Simulation summary

r2SCAN run on Ca2Pd6Al (space group Fm-3m) finished: electrical resistivity due to phonon scattering at room temperature in the direction of highest conductivity, calculated with r²SCAN = 8.71 μΩ-cm, maximum-to-minimum directional resistivity ratio from the r²SCAN functional = 1.00, phonon contribution to the resistivity at 77 K (Ziman formula, r2SCAN meta-GGA) = 1.76 μΩ-cm, phonon-limited (1/ρ)(dρ/dT) at room temperature from r2SCAN = 0.351 % per K, Drude relaxation time at room temperature (r2SCAN) = 30.7 fs, plasma energy ħω_p (r2SCAN) = 4.28 eV
HSE06+D3 run on thionyl fluoride (SOF2) (space group P2_1/c) finished: ΔHf = -1.59 eV/atom
r²SCAN+DMFT at 600 K with no U on the anions run on Sc7Ti4N12 (space group P-1), double counting: following, bands: r2scan, kelvin: 600, wavelength: 5000 finished: calculated paramagnetic-state gap in the dynamical mean-field theory calculation of optical properties = 0.0 eV, DMFT reflectance at 5000 nm = 90 %, DMFT solar absorptance of a flat surface = 71 %, T_vis of a 10 nm metal film from DMFT = 58 %
r2SCAN run on ErGaO3 (space group P63cm), (10-10) surface finished: surface energy = 1.21 J/m2
HSE06 run on KCrF3 (space group Pnma) finished: calculated bandgap energy = 3.67 eV
r²SCAN+U run on K4NaCaNi6O12 (space group P1) (remark: the magnetic order is undecided) finished: magnetization M = 0.04 Bohr magnetons per atom
Boltzmann transport at a constant relaxation time (r²SCAN's bands fitted to HSE06's, with spin-orbit coupling) run on ZnO2 (space group Pa-3), temperature: 600, bands: hse06, doping: 21 finished: thermopower at 600 K for electron doping of 10²¹ cm⁻³ within the constant scattering time approximation = -207 μV/K, electron transport effective mass at 600 K and a carrier density of 10²¹ cm⁻³ = 1.93 m₀, n-type Fermi surface complexity factor Nv*K* (10²¹ cm⁻³, 600 K) = 4.3, maximum n-type power factor at 600 K (τ = 10 fs) = 62.5 μW/(cm K²), peak thermoelectric power factor (PF) for electrons along the most favorable axis at 600 K with a constant relaxation time of 10 fs = 62.5 μW/(cm K²), thermoelectric power factor (PF) anisotropy ratio, best/worst axis, with electron doping optimized for the best axis (T = 600 K) = 1.0
r2SCAN run on Ti3Fe4SiTe2 (space group P3m1) finished: r2SCAN-calculated ε_inf = 23.35
HSE06 run on Be4AlPSe4 (space group Cmc21) finished: cell volume per atom = 17.8 Å^3/atom
r2SCAN run on Rb3Bi4O12 (space group Im-3m) (remark: the magnetic order is undecided) finished: largest atomic magnetic moment = 0.13 Bohr magnetons, saturation magnetization = 0.06 T, unsigned degree of spin polarisation at EF = 84 %, ferromagnetic stabilization energy relative to the lowest competing magnetic order = 4 meV per magnetic atom
HSE06 run on NdBiTeO6 (space group P2_12_12_1) (remark: 4f levels left out) finished: calculated bandgap energy = 4.53 eV
r2SCAN run on HfWRe2N6(001) surface (space group Cmcm) finished: surface energy = 2.39 J/m2
r²SCAN+rVV10 run on CuPS(11-20) surface (space group P6_1) finished: surface energy = 0.70 J/m2
r2SCAN run on CdGaF5 (space group C2/c) finished: ρ = 4.82 g cm⁻³, ΔE vs. competing phases = 18 meV per atom, cohesive energy per atom = 3.90 eV/atom
r²SCAN+U run on YTiO3 (space group P21) finished: cell volume per atom = 13.0 Å^3/atom; vs measured: YTiO3 (Pnma): volume = 11.55 Å³/atom (293 K, diffraction)
HSE06 run on TiNbVO6 (space group P2_1) finished: calculated minimum direct band gap = 2.27 eV
r2SCAN run on BaIr4Si4 (space group I4/m) finished: cell volume per atom = 17.6 Å^3/atom
HSE06 with spin-orbit coupling run on TlBaPbBiAsF5 (space group R3m) finished: Rashba character of the spin texture around the valence band maximum in HSE06 = 100 %
r2SCAN run on Ti6Be2BC6 (space group R-3m) finished: electrical resistivity of a square nanowire 8 nm wide at room temperature (r2SCAN) = 38.5 μΩ-cm
HSE06 run on HgCdSnS4 (space group I-4) finished: calculated minimum direct band gap = 2.01 eV
r2SCAN run on Zn2PbN(10-12) surface (space group P6_3/mmc) finished: surface energy = 0.38 J/m2
HSE06 run on silicon pyrophosphate (SiP2O7) (space group P6_3/m) finished: calculated bandgap energy = 8.18 eV
r2SCAN run on Nd2Cd6S9 (space group P-31m) finished: ρ = 4.63 g cm⁻³, ΔE vs. competing phases = 52 meV per atom
r²SCAN+rVV10 run on Mg2Hg2Te3I2 (space group I-4m2) finished: ΔHf = -0.67 eV/atom
r²SCAN+U run on Li6CuV2O6F3 (space group P-1) finished: cell volume per atom = 8.7 Å^3/atom
r²SCAN+rVV10 run on germanium telluride (GeTe) (space group P2_13) finished: cell volume per atom = 27.3 Å^3/atom; vs measured: GeTe (Fm-3m): volume = 27.16 Å³/atom (diffraction)
r²SCAN+rVV10 run on Cs2Cd4ZnSnSe8 (space group C2/c), temperature: 300 finished: κL along the highest-κ direction at room temperature (r2SCAN, BTE) = 0.58 W m-1 K-1, average lattice thermal conductivity κL at room temperature without isotope scattering (Boltzmann transport equation, r2SCAN) = 0.49 W m-1 K-1, 4-phonon to total scattering rate ratio for heat-carrying modes (phonon BTE, r2SCAN, 300 K) = 19.9 %, Λ at κ_cum/κL = 0.5 (r2SCAN phonon BTE, 300 K) = 22.4 nm, a-axis lattice thermal conductivity at room temperature (r2SCAN, phonon BTE) = 0.58 W m-1 K-1, lattice contribution to the thermal conductivity along b at room temperature (Boltzmann transport, r2SCAN meta-GGA) = 0.55 W m-1 K-1
r2SCAN run on InGaO3 (space group R3c) finished: magnetization M = 0.00 Bohr magnetons per atom
r²SCAN+rVV10 run on CuPt-ordered InAs0.5P0.5 finished: G-modulus = 31 GPa, Young's modulus E = 80 GPa
r2SCAN run on inverse perovskite Ti3InN, treated as non-magnetic finished: ρ = 6.19 g cm⁻³, cohesive energy per atom = 5.22 eV/atom, D(EF) = 0.943 per eV per atom; vs measured: Ti3InN (cubic, Pm-3m): density = 6.15 g/cm³ (X-ray density)
r²SCAN, of the electrons alone, at long wavelengths run on boron nitride (BN) (space group P-6m2) finished: Δn = 0.503, optical refractive index = 1.928; vs measured: BN (hexagonal layered (hBN), P63/mmc): size of the birefringence = 0.9 (single crystal, at 250 nm, optically negative, imaging spectroscopic ellipsometry); BN (phase not stated): refractive index = 2.117 (at 589 nm, 4-coordinate polymorph)
r²SCAN+U run on RbNi2GaO6 (space group C2/m) finished: bulk modulus K = 70 GPa